Benchmark for ZnS polytype 54R

Volume. Calculations give 19.58 Å³/atom with r2SCAN. In the lab it is 19.78 Å³/atom (diffraction).